Simulation summary

According to HSE06 hybrid DFT, trigonal ordered Sc₀.₂₅Al₀.₇₅N in P3m1, trigonal has a calculated band gap of 4.33 eV.
According to SCAN+rVV10, In5P2As3 in Cm (at 6 GPa) has a calculated band gap of 0.68 eV. In the lab, In5P2As3 (alloy, F-43m) shows a band gap of 0.79 eV (film, 77 K, photoluminescence).